When PbGe in F-43m is calculated with PET-OMat-S (machine-learned potential), the shear modulus (Hill average) is 22.12 GPa, the Young's modulus (Hill average) is 54.05 GPa, the elastic constant C11 is 54.80 GPa, the elastic constant C12 is 21.16 GPa and the elastic constant C44 is 26.57 GPa. We ran PET-OMat-S (machine-learned potential) on CoMnSb<sub>4</sub> in P2/m and found that its lowest optical phonon at the zone centre (negative if imaginary) is 76.68 cm⁻¹. When GaInNAs in R3m is calculated with PBE+D3, the density of states within about 0.2 eV of the Fermi level is 0.325 states/eV per atom. We ran DFT (PBEsol) on Mn6RuPd in P-6m2 and found that its density of states within about 0.2 eV of the Fermi level is 1.091 states/eV per atom. We ran DFT (PBEsol) on Zn2HfSnO6 in P2_1/c and found that its lattice constant a is 5.306 Å, its lattice constant b is 5.353 Å, its lattice constant c is 9.434 Å, its density is 7.834 g/cm³, its mean distance to the nearest neighbour is 2.020 Å and its β of the conventional cell is 124.0 °. We ran DFT (PBEsol) on a sheet of Bi5SbSe9 and found that its electron affinity is 5.06 eV. We ran AM05 on Ag<sub>3</sub>Ta in Pm-3m (ε_[111] = -1.5%, uniaxial) and found that its calculated band gap is 0.00 eV. We ran DFT (PBE) on Zn<sub>5</sub>CdO<sub>6</sub> in Pmm2 (biaxial ε<sub>∥</sub> = +2.4%, (001) plane) (remark: doubtful: the gap is so narrow that the bands may be inverted) and found that its hole mass (harmonic mean over directions) is 0.200 m_e. We ran DFT-LDA on SnRu<sub>2</sub>PbO<sub>6</sub> in P4/mmm (remark: doubtful: the cell isn't fully relaxed) and found that its density of states at the Fermi level is 0.944 states/eV per atom, its spin polarisation near the Fermi level is 3.33 % and its largest spin moment on one atom is 0.376 μB. We ran DFT (PBE) on CdBi<sub>2</sub>S<sub>4</sub> in I-42d and found that its volume is 27.1 Å³ per atom. Measurements on Cu (Fm-3m) find a volume of 11.60 Å³/atom (diffraction). When Cu is calculated with r2SCAN meta-GGA, the volume is 11.4 Å³ per atom. When SnBaCO in P3m1 (cell parameters taken from PbSnCO) is calculated with rev-vdW-DF2, the mean distance to the nearest neighbour is 2.208 Å and the mean distance from the Ba site to its 3 nearest neighbours is 2.395 Å. We ran DFT (PBE) on AlAgSeTe in Cc (biaxial ε<sub>∥</sub> = -2.4%, (001) plane) and found that its lattice constant a is 8.583 Å, its lattice constant b is 8.589 Å, its lattice constant c is 7.298 Å, its density is 5.106 g/cm³, its mean distance to the nearest neighbour is 2.540 Å and its shortest distance from Ag to its first shell of neighbours is 2.663 Å. When ScGaN2 in R-3m is calculated with DFT (PBE), the volume is 10.7 Å³ per atom. When SnCuIn<sub>2</sub> in P3m1 is calculated with PET-OMat-S (machine-learned potential) (remark: doubtful: it relaxed to a cell whose proportions differ from the given one's by over 8%), the volume is 23.7 Å³ per atom. We ran DFT (PBE) on GeSi3O8 in C2/m (-0.5% biaxial strain in the (100) plane) and found that its lattice constant a is 8.616 Å, its lattice constant b is 5.472 Å, its lattice constant c is 4.278 Å, its density is 4.691 g/cm³, its mean distance to the nearest neighbour is 1.783 Å and its shortest distance from O to its first shell of neighbours is 1.767 Å. We ran rev-vdW-DF2 on InGaScSb3 in I4mm (remark: doubtful: it includes the strain energy of another functional's geometry) and found that its formation energy is -0.25 eV per atom. In the lab, KCdCl3 (Pnma) shows a formation enthalpy of -844.7 kJ/mol (298 K, quoted from Glushko's handbook). When KCdCl3 in Pm-3m is calculated with DFT (PBE), the formation energy is -1.43 eV per atom. We ran Stillinger-Weber (force field) on Zn<sub>2</sub>SeTe in Pm (-2.25% biaxial strain in (001), no Poisson relaxation) and found that its energy relative to the unstrained cell is 15.44 meV/atom and its mean in-plane stress, positive in tension is -4.543 GPa. We ran LAK on YHf2Zr in P-6m2 (at 1 GPa) and found that its volume is 25.7 Å³ per atom. We ran DFT (PBE) on HgCo<sub>2</sub>Ti in Fm-3m (cell parameters taken from TiCo<sub>2</sub>Sn) and found that its mean Fermi velocity is 2.712 10⁵ m/s and its largest spin moment on one atom is 0.000 μB. When YTaP2Cl2 in P-6m2 (on the lattice of ScTaP2Cl2) is calculated with r2SCAN+D3(BJ), the density of states within about 0.2 eV of the Fermi level is 0.627 states/eV per atom. We ran HSE06 hybrid DFT on Li<sub>2</sub>GeMoO<sub>6</sub> in R-3 and found that its calculated smallest direct gap is 3.843 eV. We ran PBE+D3(BJ) on ZrSnS4 in P-3m1 and found that its formation energy is -1.11 eV per atom.